1. Tl₃ClBr₂ (space group P-6m2), +1.2% biaxial strain in the (0001) plane: DFT-PBEsol calculated lowest direct band-gap energy E_dir 1.986 eV
2. Ti₃TaSi₈ (space group C222): DFT-PBE mean atomic volume 14.3 Å³/atom
3. Co₂NiGe₆ (space group P-3m1): PET-OMat-S (machine-learned potential) G_Hill 37.12 GPa, Hill Young's modulus E_H 101.4 GPa, stiffness matrix element C11 173.9 GPa, stiffness matrix element C12 102.5 GPa, stiffness matrix element C13 103.0 GPa, stiffness matrix element C33 170.5 GPa
4. NiAg (space group P-6m2): DFT (LDA) average Fermi velocity 2.846 10⁵ m/s
5. WTiO₄ (space group P-42₁m), +3% biaxial strain in the (001) plane: CHGNet 0.3.0 (machine-learned potential) (remark: doubtful: it relaxed to a cell whose proportions differ from the given one's by over 8%) strain energy E_s 5.986 meV/atom, average in-plane stress (tensile positive) 3.701 GPa
6. B19 MoIr (space group Pmma), +1% uniaxial strain along [010]: DFT-PBEsol calculated E_g 0.00 eV; vs expt.: unstrained MoIr (Pmma): band gap = 0 eV (a metal, no gap)
7. aluminum nitride, +1.5% shear strain between [0001] and [1-100]: MACE-MPA-0 (machine-learned potential) strain energy E_s 0.757 meV/atom, shearing stress 1.522 GPa
8. Hf₄CN₂ (space group Cmme): DFT-PBEsol mean atomic volume 13.3 Å³/atom
9. NaCl-type hafnium carbide, -2% uniaxial strain along [001]: TPSS density of electronic states g(E) within roughly 0.2 eV on either side of the Fermi level 0.139 states/eV per atom, strain energy E_s 8.556 meV/atom, uniaxial stress (tension positive) -11.09 GPa
10. InGaMgO₄ (space group R3m): DFT (LDA) calculated lowest direct band-gap energy E_dir 1.894 eV
11. ReSTe (space group P-6m2): LAK (remark: doubtful: it includes the strain energy of another functional's geometry) E_form 0.04 eV per atom
12. HfSn3O8 (space group Cmmm): DFT-PBE ε_s 15.0
13. YLuTa2O8 (space group C2): DFT-r2SCAN (remark: doubtful) CBM effective mass 1.51 m₀
14. TaNbO₅ (space group Pm), +1% biaxial strain in the (010) plane: DFT (LDA) calculated E_g 1.77 eV
15. SnGe₂SiO₈ (space group Pmmn): DFT-r2SCAN density 6.035 g/cm^3, average distance from each atom to its closest neighbor 1.846 Å, lattice parameter a 6.234 Å, b-axis lattice constant 6.354 Å, length of lattice vector c 5.836 Å
16. Sc2Se2Te (space group R-3m): rVV10 bulk modulus K 35 GPa
17. cupric oxide (space group R-3m), on the lattice of NiO: SevenNet-l3i5 (machine-learned potential) bulk modulus K 175 GPa
18. MgCoO₂ (space group R-3m), at 2 GPa: vdW-DF2 DOS at E_F 0.710 states/eV per atom, average Fermi velocity 1.218 10⁵ m/s, spin polarisation in the vicinity of the Fermi level -100 %, highest spin magnetic moment among all atomic sites 2.566 μ_B
19. Sc₃AlN₄ (space group Pm-3m): DFT-PBEsol G_Hill 169.1 GPa, Hill Young's modulus E_H 403.0 GPa, stiffness matrix element C11 420.0 GPa, stiffness matrix element C12 116.8 GPa, stiffness matrix element C44 181.9 GPa
20. Bi2ScAlO6 (space group P4/mmm), at 16 GPa: DFT-PBE calculated lowest direct band-gap energy E_dir 1.143 eV
21. Pd₈SiGe₃ (space group P-6m2): DFT-PBE E_form -0.42 eV per atom
22. K₃V₂F₉ (space group P-62c): PBE+U E_form -3.18 eV per atom
23. In₂PSb (space group R-3m): WC+SOC (remark: doubtful) average Fermi velocity 9.696 10⁵ m/s
24. PtNiTe₂ (space group R3m): DFT-r2SCAN density of electronic states g(E) within roughly 0.2 eV on either side of the Fermi level 0.474 states/eV per atom, average Fermi velocity 7.266 10⁵ m/s
25. potassium tetrafluorogallate (space group I-4m2): DFT-PBE orientationally averaged effective hole mass (harmonic average) 4.017 m₀
26. RuOs (space group Cmmm): optB88-vdW density of electronic states g(E) within roughly 0.2 eV on either side of the Fermi level 1.523 states/eV per atom, average Fermi velocity 4.543 10⁵ m/s, spin polarisation in the vicinity of the Fermi level 9.26 %, highest spin magnetic moment among all atomic sites 0.552 μ_B
27. CdZnO₂ (space group P-4m2): DFT-r2SCAN calculated lowest direct band-gap energy E_dir 0.361 eV
28. PbTiTe3 (space group Amm2): DFT (LDA) calculated E_g 0.00 eV
29. Co₈Pt₄Ge₅ (space group I4/m): DFT-PBE E_form -0.12 eV per atom
30. TiCoCuAl (space group P4mm), +1.6% biaxial strain in the (001) plane, other dimensions held: DFT-PBEsol density of electronic states g(E) within roughly 0.2 eV on either side of the Fermi level 0.744 states/eV per atom, average Fermi velocity 2.900 10⁵ m/s, strain energy E_s 5.609 meV/atom, average in-plane stress (tensile positive) 5.172 GPa
31. Ag (space group Fm-3m): GFN1-xTB (tight binding) mean atomic volume 18.9 Å³/atom; vs expt.: volume = 16.87 Å³/atom (diffraction)
32. high quartz (silica), +3% biaxial strain in the (10-10) plane, other dimensions held: Vashishta (force field) (remark: without LO-TO splitting) highest Γ-point phonon frequency 527 1/cm; vs expt.: unstrained SiO2 (P42/mnm): highest zone-centre phonon = 966.2 cm⁻¹ (Raman)